Simulation summary

| Formula | Space group | System | Theory | Remark | Calculated direct gap Eg,dir [eV] | measured |
|---|---|---|---|---|---|---|
| Cd2SrAs2 | P-3m1 | - | r2SCANh | - | 1.243 | - |
| AlGa5As6 | Cm | -1% biaxial strain in the (001) plane | HSE06@PBE | - | 1.397 | - |
| AlIn3N4 | Pm | -3% biaxial strain in the (001) plane | HSE06@PBE | - | 1.398 | - |
| Bi2Te3 | R-3m | +1% biaxial strain in the (0001) plane | PBE+D3 | - | 0.189 | unstrained Bi2Te3 (R-3m): smallest direct gap = 0.18 eV |
| zinc-blende AlP | F-43m | -2% biaxial strain in the (110) plane | GW (G0W0 from PBE) | - | 3.986 | unstrained AlP (F-43m): smallest direct gap = 3.56 eV (300 K) |
| demicheleite-(Br) (BiSBr) | - | -4.5% biaxial strain in the (100) plane | PBE+D3(BJ) | - | 2.042 | BiSBr (Pnma): smallest direct gap = 2.25 eV (nanostructure, optical absorption) |
| Sn2ZrHfO6 | Pmm2 | on the lattice of Ge2ZrHfO6 | HSE06@PBE | - | 2.768 | - |
| cotunnite-type SnCl2 | Pnma | +4.5% biaxial strain in the (100) plane, other dimensions held | vdW-DF | - | 3.207 | unstrained SnCl2 (Pnma): band gap = 3.9 eV (300 K, diffuse reflectance) |
| Si3Sn | P-4m2 | - | HSE06@PBE | - | 1.040 | - |
| Sc2BiLaO6 | P-3m1 | - | LDA | - | 2.143 | - |
| GaBN2 | P-6m2 | - | SCAN | - | 2.035 | - |
| SnGeSi6 | Pm | +1.5% uniaxial strain along [010], other dimensions held | HSE06 | doubtful: the step to a band edge, which was taken from another method's bands, may not hold here | 0.967 | - |
| AlGaB2N4 | Cm | +2.4% biaxial strain in the (001) plane | HSE06@PBE | - | 5.342 | - |
| AlAsO4 | I-4 | -2% uniaxial strain along [001] | HSE06@PBE | - | 6.408 | - |
| Zn2CdMgO4 | Amm2 | - | PBEsol+D3 | - | 0.748 | - |
| HfSiC2 | P3m1 | - | HSE06 | - | 1.616 | - |
| Zn3PbSe2Te2 | Pm | - | HSE06 | - | 1.891 | - |
| Cd2SSe | P-4m2 | +3% biaxial strain in the (001) plane, other dimensions held | HSE06@PBE | - | 1.479 | - |
| wurtzite ZnTe | P63mc | - | GW (G0W0 from PBE) | - | 2.269 | ZnTe (P63mc): band gap = 2.3 eV (nanostructure, micro-photoluminescence of single nanowires at room temperature) |
| BaPSe3 | P2_1/c | +0.8% uniaxial strain along [001] | HSE06@PBE | - | 3.106 | - |
| As2Se3 | R-3m | - | PBE+D3(BJ) | - | 0.167 | As2Se3 (phase not stated): smallest direct gap = 2.0 eV (single crystal, 300 K, optical absorption) |
| TiCs4Se4 | P-43m | - | HSE06 | - | 3.198 | - |
| cubic HfPbO3 | Pm-3m | - | PBE0 | - | 4.205 | HfPbO3 (perovskite, Pbam): band gap = 3.4 eV (optical measurement) |
| AlGaN2 | P3m1 | - | PBEsol | - | 2.838 | - |